r2SCAN predicts that Cu2CoSiS4 (space group I-42m, tetragonal) (ε_biax = -0.8% in the (001) plane) has a strain component in the direction normal to (001) of 0.906 %.
When Si0.5Ge0.5 (diamond-type random alloy, Fd-3m) is measured, the highest zone-centre phonon is 490 cm⁻¹ (film, 300 K, Raman scattering). revPBE predicts that SiGe (space group P-3m1, trigonal) (ε_biax = +4.5% in the (0001) plane) (remark: without LO-TO splitting) has a highest phonon wavenumber at q = 0 (without LO–TO splitting) of 402 cm^-1.
optB88-vdW predicts that WC-type NbN has a N(E) within ~0.2 eV of EF of 0.120 states/eV per atom.
LDA predicts that MoCo3GeSi3 (space group R3, rhombohedral) (pressurized to 2 GPa) has an average volume per atom of 11.7 A^3/atom.
PBE+D4 predicts that LiAgCl3 (lithium silver chloride) (space group R3c, rhombohedral) has an average volume per atom of 20.9 A^3/atom.
LDA gives CoNi3Si4 (cobalt nickel silicide) (space group R3, rhombohedral) an average volume per atom of 10.6 A^3/atom.
LDA (VWN) gives NiCoB2 (nickel cobalt boride) (space group P2_1/m, monoclinic) (-0.5% uniaxial deformation along [100]) a N(E) within ~0.2 eV of EF of 0.491 states/eV per atom.
LDA predicts that LaYRu6Sn4 intermetallic (space group P6/mmm, hexagonal) (remark: doubtful) has a total magnetic moment per atom of 0.00 Bohr magnetons per atom.
PBEsol predicts that InAl3Sb2As2 (space group Amm2) has a theoretical density of 4.490 g cm⁻³, a mean NN distance of 2.559 Å, an a of 4.248 Å, a b lattice parameter of 8.530 Å, a lattice constant c of 12.03 Å and an average distance from the In site to its 4 nearest neighbors of 2.693 Å.
PBEsol gives Li2TaNbO6 (space group R3) (+2% biaxial strain in the (0001) plane, other dimensions held) (remark: doubtful: differences from other cells or methods may come from unequal k-meshes, smearings or other settings) a conduction-band effective mass of 1.24 m₀.
RPBE predicts that Li2MnF6 (space group P42/mnm) (-0.8% biaxial strain in the (001) plane) (remark: doubtful) has a conduction-band effective mass of 3.45 m₀.
As measured, BP (F-43m) has a smallest direct gap of 4.25 eV (film, photo- and electroreflectance). PBEsol gives wurtzite BP a calculated minimum direct energy gap of 2.683 eV.
PBE predicts that IrPdGe2 (space group Pmc21) has a theoretical density of 11.35 g cm⁻³, a mean NN distance of 2.493 Å, an a of 3.673 Å, a b lattice parameter of 6.305 Å, a lattice constant c of 5.611 Å and an average distance from the Pd site to its 10 nearest neighbors of 2.764 Å.
PBE+U predicts that EuYSi4N7 (space group P6_3mc, hexagonal) has a ΔEf of -1.46 eV atom⁻¹.
LDA gives B2 RhAl (space group Pm-3m) a bulk modulus of 222 GPa.
PET-MAD-S 1.6 (machine-learned potential) predicts that Sr2OSe (space group R-3m, rhombohedral) has an average volume per atom of 23.2 A^3/atom.